Computed values

1. AgAlC2O6 [R-3, no. 148]: LDA crystallographic density Dx 4.373 g cm⁻³, mean NN distance 1.457 Å, unit-cell edge length a 4.639 Å, c lattice constant 15.58 Å, avg. NN distance at the Ag site (6 neighbors) 2.410 Å
2. Al2LuO6Sc [P-3m1, no. 164]: r2SCAN computed Eg 4.6 eV
3. Si2GeO6 [C222], -2.4% biaxial strain in the (001) plane, other dimensions held: PBEsol mean in-plane stress σ∥ (positive = tensile) -6.115 GPa
4. MnCoPd3Ni3 [Pmm2]: PBE electronic DOS in a window of about ±0.2 eV centered on the Fermi energy 1.102 states/eV per atom, near-EF spin polarization -70.34 %, maximum atom-resolved spin moment 3.721 μB
5. Zn3S2Se [Cm], -2.4% uniaxial strain along [100]: GLLB-SC computed lowest direct bandgap 3.076 eV
6. AgCuIn2 [P4mm, no. 99]: LDA cell volume per atom 19 Å³ per atom
7. S4SnTi [P3m1, no. 156], at 1.5 GPa: PBE+D3(BJ) unit-cell edge length a 3.508 Å, c lattice constant 11.16 Å, crystallographic density Dx 4.116 g cm⁻³, mean NN distance 2.487 Å
8. CoCs2Se2 [Ibam, no. 72]: MACE-MPA-0 (machine-learned potential) (remark: not the ground state) E_f -0.7 eV/atom
9. Cd8S4Se3Te [Pm], +2% uniaxial strain along [001], other dimensions held: MACE-MPA-0+D3(BJ) (machine-learned potential) E_strained − E_unstrained 2.597 meV/atom, applied uniaxial stress (σ > 0 for tension) 1.487 GPa
10. CoNi2Si6 [I4/mmm, no. 139]: PBE cell volume per atom 13 Å³ per atom
11. Ge3Si [P-3m1, no. 164]: GFN1-xTB (tight binding) (remark: without LO-TO splitting) ω_max(Γ) 322 1/cm
12. Ge2SiTa [P-4m2, no. 115]: PBE lowest Γ-point phonon frequency excluding acoustic modes (imaginary reported as negative) 22.31 1/cm
13. LiBO2 (lithium metaborate) [P3m1, no. 156]: LDA cell volume per atom 7 Å³ per atom; vs expt.: LiBO2 (P21/c): volume 9.26 Å³/atom (diffraction)
14. Co3FePt4 [P-4m2, no. 115]: PBEsol cell volume per atom 13 Å³ per atom
15. LaNi2Sn2 [I4/mmm, no. 139], at 4 GPa: r2SCAN electronic DOS in a window of about ±0.2 eV centered on the Fermi energy 0.734 states/eV per atom
16. InPS2 [P-6m2, no. 187]: PET-MAD-S 1.6 (machine-learned potential) cell volume per atom 20 Å³ per atom
17. F3LiZn [Cmcm, no. 63]: PBEsol (remark: doubtful: it includes the strain energy of another functional's geometry) E_f -2.5 eV/atom
18. RuNiSi4 [R-3m]: PBEsol crystallographic density Dx 5.415 g cm⁻³, mean NN distance 2.352 Å, unit-cell edge length a 3.862 Å, c lattice constant 19.38 Å, avg. NN distance at the Ni site (8 neighbors) 2.355 Å
19. HfSSe [P3m1]: HSEsol computed lowest direct bandgap 2.316 eV
20. Ruddlesden-Popper strontium orthostannate [I4/mmm, no. 139], +1% biaxial strain in the (001) plane: PBEsol CBM effective mass 0.35 m₀
21. B2Ca3Co13 [P6/mmm, no. 191]: PBE unit-cell edge length a 5.069 Å, c lattice constant 10.55 Å
22. AgAlAu [R3m, no. 160]: r2SCAN cell volume per atom 17 Å³ per atom
23. MgLa2TiO6 [P21/c], +3% uniaxial strain along [100]: HSE06 computed Eg 4.7 eV
24. As2In3P [P3m1, no. 156]: PBE cell volume per atom 28 Å³ per atom